First-principles data

PET-OMat-S (machine-learned potential) gives MgFePd6 in I4mm a bulk modulus of 137 GPa.
LDA predicts that Hf4Si2CN in P-3m1 has a density of states within about 0.2 eV of the Fermi level of 0.317 states/eV per atom.
r2SCAN+rVV10 gives Pt5Zn in P4/mmm (remark: doubtful: it includes the strain energy of another functional's geometry) a formation energy of -0.21 eV/atom.
WC+SOC gives Mg6Rh2Pt in P-3m1 (+1% biaxial strain in the (0001) plane) a density of states within about 0.2 eV of the Fermi level of 0.300 states/eV per atom.
LDA predicts that Bi2Ir2O7 in Fd-3m has a density of states within about 0.4 eV of the Fermi level of 0.344 states/eV per atom.
SevenNet-l3i5 (machine-learned potential) predicts that rhombohedral Mn3 Si2 in R$\bar{3}$m, #166 (remark: without LO-TO splitting) has a highest zone-center phonon of 506 cm-1.
HSE06 gives trigonal Mo4 Nb3 W2 in P$\bar{3}$m1, #164 a volume of 16.2 Å³/atom.
PBEsol gives tetragonal Cd1 P2 Pb1 in P$\bar{4}$m2, #115 a formation energy of 0.13 eV/atom.
r2SCAN-L gives RuVCoGa in F-43m (on the lattice of RuFeCoGa) a density of states within about 0.2 eV of the Fermi level of 0.714 states/eV per atom, a mean Fermi velocity of 2.078 10⁵ m/s, a spin polarisation near the Fermi level of 93.47 % and a largest spin moment on one atom of 0.889 μB.
MACE-MPA-0 (machine-learned potential) gives tetragonal Cd1 Cu2 Mg1 Te4 in I$\bar{4}$m2, #119 a volume of 24.7 Å³/atom.
PBEsol gives orthorhombic Fe2 Ga3 Mn1 in Cmmm, #65 a formation energy of -0.12 eV/atom.
LDA gives A15 triniobium aluminide in Pm$\bar{3}$n, #223 a density of states within about 0.2 eV of the Fermi level of 1.476 states/eV per atom.
r²SCAN gives monoclinic As3 Cr1 Mo1 P1 in Cm, #8 a formation energy of -0.22 eV/atom.
r²SCAN predicts that cubic K1 O6 Rb1 U2 in Fm$\bar{3}$m, #225 has a magnetic moment of 0.20 μB/atom.
LDA predicts that YMn2PbSi in I4mm (remark: not the ground state) has a volume of 17.3 Å³/atom.
optB88-vdW predicts that tetragonal Ag2 Na1 P1 S4 in I$\bar{4}$2m, #121 has a calculated band gap of 1.35 eV.
PET-OMat-S (machine-learned potential) predicts that tetragonal Cu3 Nb2 in I4/mmm, #139 has a formation energy of 0.16 eV/atom.
LDA (VWN) predicts that PtPd2Zn6 in C2/m has a density of states within about 0.2 eV of the Fermi level of 0.254 states/eV per atom.
PET-OMat-S (machine-learned potential) gives orthorhombic Cu1 Fe2 Zr3 in Cmmm, #65 ((001) in-plane biaxial strain of -1%) an energy relative to the unstrained cell of 2.232 meV/atom and a mean in-plane stress, positive in tension of -2.141 GPa.
r²SCAN gives Cd2Zn5S5Se2 in R3m a lattice constant a of 3.955 Å, a lattice constant c of 68.39 Å, a density of 4.678 g/cm³ and a mean distance to the nearest neighbour of 2.376 Å.
PBEsol+SOC gives LaAgAuGa2 in P4/nmm a density of states within about 0.2 eV of the Fermi level of 0.578 states/eV per atom.
AFQMC gives cubic Pb1 S3 Zr1 in Pm$\bar{3}$m, #221 a volume of 24.3 Å³/atom. Measurements on Pb1 S3 Zr1 (Pnma) find a volume of 23.63 Å³/atom (diffraction).
HSE06 predicts that monoclinic tricalcium tungstate (Ca$_3$WO$_6$) in P2$_1$/c, #14 ((100) in-plane biaxial strain of +1%) has a volume of 13.1 Å³/atom. In experiments on unstrained Ca3WO6 (P21/c), the volume is 12.91 Å³/atom (diffraction).
LDA predicts that orthorhombic O6 Pb1 Sr2 Zr1 in Pmna, #53 (remark: doubtful: it includes the strain energy of another functional's geometry) has an energy relative to the C2/m order of 4.591 meV/atom.
HSE06 gives TiW3C2N2 in P3m1 a calculated band gap of 0.00 eV.
r2SCAN+D3(BJ) gives orthorhombic Er1 I1 Se1 in Pmmn, #59 (remark: not the ground state) a largest spin moment on one atom of 2.853 μB.
HSE06 predicts that tetragonal Br2 F1 H1 Pb2 in P$\bar{4}$m2, #115 has a density of 7.145 g/cm³, a mean distance to the nearest neighbour of 2.733 Å, a lattice constant a of 4.124 Å, a lattice constant c of 8.122 Å and a mean distance from the Pb site to its 4 nearest neighbours of 2.504 Å.
BEEF-vdW predicts that hexagonal Cu1 Ge2 La2 Ni1 in P$\bar{6}$m2, #187 ((0001) in-plane biaxial strain of -1%) has a density of states within about 0.2 eV of the Fermi level of 0.504 states/eV per atom.
non-SCC DFTB (tight binding) predicts that tetragonal silica (SiO$_2$) in I4$_1$/amd, #141 (+0.5% strain applied along the [100] axis) has an energy relative to the unstrained cell of 0.166 meV/atom and a uniaxial stress, positive in tension of 0.561 GPa.
LDA predicts that CrAu3 in Pm-3m (spins parallel) has a volume of 16.0 Å³/atom.
rev-vdW-DF2 predicts that α-MoO3 in Pnma (+1.6% biaxial strain in the (100) plane, other dimensions held) has a calculated smallest direct gap of 2.802 eV. Experiment gives MoO3 (orthorhombic alpha-MoO3, Pnma) a smallest direct gap of 3.2 eV (nanostructure, diffuse reflectance spectroscopy).
optB88-vdW predicts that tetragonal Ca1 Pb1 S1 Se1 in P4mm, #99 has a formation energy of -1.47 eV/atom.